Q: What does revTPSS give for purple gold (AuAl2)?
A: The net magnetic moment is 0.0 μB/atom.

Task: estimate the r2SCAN+U result for Cu16Gd7O32Ti (space group P1, triclinic).
Answer: density 7.26 g/cm³ and energy above competing phases 29 meV/atom

Q: What does HSE give for In3GaP4 (space group P-4m2)?
A: The theoretical band gap is 1.6 eV.
In experiments on In0.75Ga0.25P (P63mc), the band gap is 1.6 eV (nanostructure, 10 K, photoluminescence assigned to band-to-band emission).

Q: What does r2SCAN+rVV10 give for Al6InSb7 (space group P63, hexagonal)?
A: The formation energy is -0.2 eV/atom.

Q: What does r²SCAN give for the (001) BCZr4 surface (space group Imma, orthorhombic)?
A: The surface energy is 1.8 J/m2.

Q: What does r2SCAN+rVV10 give for As2GaIn (space group P-42c, tetragonal)?
A: The net magnetic moment is 0.0 μB/atom.

Q: What does r²SCAN give for TaAgAl (space group P2/m)?
A: The surface energy of the lowest termination of the easiest face is 0.88 J/m² and the work function of the lowest termination of the easiest face is 4.33 eV.

Q: What does r²SCAN give for CuPd6Sn2 (space group P42/mnm, tetragonal)?
A: The shear modulus is 43 GPa and the Young's modulus is 119 GPa.

Q: What does HSE give for BeSe2Zn (space group I-42d, tetragonal)?
A: The theoretical least direct gap is 3.61 eV and the theoretical band gap with spin-orbit coupling is 3.47 eV.

Q: What does r²SCAN give for O3PtSr (space group Cmcm, orthorhombic)?
A: The shear modulus is 77 GPa and the Young's modulus is 200 GPa.

Task: estimate the r²SCAN result for the (100) Ba2BiO surface (space group I4/mcm, tetragonal) (remark: on (100), N next to Ba, H to Ba and O).
Answer: barrier to splitting adsorbed NH3 in r2SCAN 0.30 eV and transition-state energy for splitting NH3 in r2SCAN -0.32 eV

Q: What does HSE give for cubic perovskite lithium barium fluoride?
A: The theoretical least direct gap is 8.75 eV.
In the lab, it shows a band gap of 9.8 eV.

Task: estimate the r2SCAN+rVV10 result for the (001) surface of Zn2GaS3I (space group Pnma).
Answer: ionization energy 6.6 eV

Task: estimate the r²SCAN result for Mg6ScY (space group P-43m, cubic).
Answer: density 2.38 g/cm³, energy above competing phases 78 meV/atom, cohesive energy 2.29 eV/atom and states at Fermi level 0.66 per eV per atom

Task: estimate the r²SCAN result for Al8BaBe4CsLaMg4N16Sr (space group I-4, tetragonal).
Answer: shear modulus 92.1 GPa and Young's modulus 228 GPa

Q: What does r2SCAN+rVV10 give for AlBiS5Sr2 (space group Pnma, orthorhombic)?
A: The formation energy is -1.6 eV/atom.

Task: estimate the RPBE result for the (100) AgBi5Ni4 surface (space group Cmcm, orthorhombic) (slab: large) (remark: relaxed again to a volume 8% larger than its try's).
Answer: adsorption energy of COOH by RPBE -0.39 eV, adsorption energy of HCOO by RPBE -0.93 eV and adsorption energy of COOH less that of HCOO by RPBE 0.55 eV

Q: What does r2SCAN+rVV10 give for Ge2SiSn (space group I-42d, tetragonal)?
A: The density is 4.97 g/cm³, the energy above competing phases is 35 meV/atom and the cohesive energy is 4.07 eV/atom.

Q: What does r²SCAN give for the (112) CuP2Si surface (space group I-42d, tetragonal) (slab: large)?
A: The adsorption energy of H2O by r2SCAN is -0.33 eV.

Task: estimate the r2SCAN+rVV10 result for a neutral Cd vacancy in Cd2I3 (space group P-3m1).
Answer: change of the net moment by a vacancy 0.00 μB

Q: What does HSEsol give for BaAg2SiTe4 (space group I-42m)?
A: The net magnetic moment is 0.0 μB/atom.

Task: estimate the r2SCANh result for CdInNi3S2 (space group R-3m, rhombohedral).
Answer: theoretical band gap 0.0 eV

Task: estimate the r²SCAN result for the (0001) AlNbPt surface (space group P63/mmc, hexagonal).
Answer: work function 3.9 eV

Q: What does r²SCAN give for Ti3AlB4N2 (space group P63/mmc)?
A: The bulk modulus is 266 GPa.